HSE06+D3 run on CuAsF5 (space group C2/c), atomically thin sheet, 1 layer (remark: not the ground state) finished: maximum site-projected spin moment = 0.825 μ_B
HSEsol run on MgMnSi (space group P4/nmm) (remark: doubtful: the result may owe much to the strain of another method's geometry) finished: maximum site-projected spin moment = 3.322 μ_B
DFT (LDA) run on rutile nickel difluoride finished: maximum site-projected spin moment = 1.517 μ_B; vs measured: ordered moment = 2 μB (rutile, for Ni)
DFT (r2SCAN) run on NaBrF2 (space group P63/mmc), substitutional tellurium on the bromine site (Te_Br), 1 in 8 finished: maximum site-projected spin moment = 0.475 μ_B
r²SCAN+D3(BJ)-ATM run on rubidium hexafluororuthenate(V) (space group R-3m), (11-20) surface, 11.7 Å film finished: maximum site-projected spin moment = 1.823 μ_B
DFT-PBEsol run on (010)-oriented CaMnF6 surface (space group C2/m), 5.7 Å film (remark: doubtful: the result may have an error that comes from the set-up or the analysis) finished: maximum site-projected spin moment = 2.388 μ_B
PBEsol+SOC run on Mn2CoAl (space group F-43m) (remark: doubtful: the moment doesn't fit the electron count, so bands are partly filled on this k-mesh) finished: maximum site-projected spin moment = 3.056 μ_B, maximum magnitude of the site-projected orbital moment = 0.061 μ_B
DFT (r2SCAN) run on YRuO3 (space group Pnma), (100) surface, 5.8 Å film finished: maximum site-projected spin moment = 0.635 μ_B
hybrid DFT (HSE06) run on Cu4MnTe4 (space group I-42m) finished: maximum site-projected spin moment = 4.241 μ_B
DFT (r2SCAN) run on Cu3As2O8 (space group P-1), substitutional molybdenum on the arsenic site (Mo_As), 1 in 4 (remark: not the ground state) finished: maximum site-projected spin moment = 0.661 μ_B
GAM run on Rb2VAs2 (space group Ibam) finished: maximum site-projected spin moment = 1.583 μ_B
DFT (LDA) run on V8O19N (space group P1) finished: maximum site-projected spin moment = 0.796 μ_B
DFT (r2SCAN) run on CsNa2Bi (space group R-3m), neutral missing bismuth atom (v_Bi), 32-atom cell finished: maximum site-projected spin moment = 0.021 μ_B
hybrid DFT (HSE06) run on cubic perovskite BaFeO3, substitutional cadmium on the iron site (Cd_Fe), 1 in 7 (remark: doubtful: the result may have an error that comes from the set-up or the analysis) finished: maximum site-projected spin moment = 3.287 μ_B
HSE06+D3(BJ) run on Hf2VS2Se4 (space group Cm) finished: maximum site-projected spin moment = 1.715 μ_B
HLE17 run on Ba3LaRu2O9 (space group P63/mmc) finished: maximum site-projected spin moment = 1.852 μ_B; vs measured: ordered moment = 1.4 μB (6-layer polytype, for Ru, 1.6 K, neutron powder diffraction)